DFT results

When NaRhSe2 in R3m is calculated with HSEsol, the theoretical smallest direct gap is 1.859 eV.
We ran HSEsol+SOC on Cu2ZnSnSe3Te in Cm (-1.2% biaxial strain in the (001) plane) (remark: doubtful) and found that its theoretical smallest direct gap is 0.350 eV.
When Ga4As2BiP in I-4 ((110) in-plane biaxial strain of +1.6%, no out-of-plane cell relaxation) is calculated with DFT-r2SCAN (remark: doubtful: the gap is so narrow that the bands may be crossed or inverted), the theoretical smallest direct gap is 0.075 eV.
In experiments on unstrained Ba3Sc2Cu2O5S2 (I4/mmm), the band gap is 3.27 eV (powder, diffuse reflectance). We ran GW (G₀W₀@HSE06) on Ba3Sc2Cu2O5S2 in I4/mmm (ε_[001] = -1.5%, uniaxial) and found that its theoretical smallest direct gap is 3.269 eV.
When Fe2BiSbO8 in Immm is calculated with DFT-r2SCAN, the theoretical smallest direct gap is 0.935 eV.
When Pb5CdS5Se in P3m1 is calculated with DFT-HSE06, the theoretical smallest direct gap is 0.975 eV.
We ran optB88-vdW on AlAsS4 in I-4 and found that its theoretical smallest direct gap is 1.875 eV.
When RbGaIn2Cl6 in R3 (fixed RbScIn2Cl6 cell) is calculated with DFT-HSE06, the theoretical smallest direct gap is 4.095 eV.
We ran r2SCANh on LiNbO2 in P63/mmc (+2.4% biaxial strain in the (11-20) plane, other dimensions held) and found that its theoretical smallest direct gap is 2.180 eV.
We ran DFT-PBEsol on ordered Sc0.25In0.25Al0.5N in C2/m and found that its theoretical smallest direct gap is 2.058 eV.
When Ga4In2PSb5 in P3m1 (-1.2% biaxial strain in the (11-20) plane) is calculated with DFT-HSE06, the theoretical smallest direct gap is 0.228 eV.
When Mg2LiAlSe4 in Cm is calculated with mTASK, the theoretical smallest direct gap is 4.171 eV.
In the lab, InSe (P-6m2) shows a band gap of 1.31 eV (4 K, near-band-edge photoluminescence peak). When epsilon-InSe in P-6m2 is calculated with r2SCAN+D3(BJ), the theoretical smallest direct gap is 0.830 eV.
When tetragonal PbTiO3 in P4mm is calculated with DFT-HSE06, the theoretical smallest direct gap is 3.885 eV.
Experimentally, unstrained AgInTe2 (I-42d) has a smallest direct gap of 1.12 eV (300 K, absorption). When AgInTe2 in I-42d (-1.6% biaxial strain in the (100) plane) is calculated with evGW0@r2SCAN, the theoretical smallest direct gap is 0.923 eV.
We ran DFT-r2SCAN on ordered In0.25Ga0.75P0.75As0.25 in R3m (fixed InGa3P3Sb cell) and found that its theoretical smallest direct gap is 0.405 eV.